C6H12N6O10Zn (P-1): calculated and measured properties

Volume: calculated: r2SCAN+rVV10 9.03 Å³/atom | expt.: 9.57 Å³/atom (220 K, diffraction)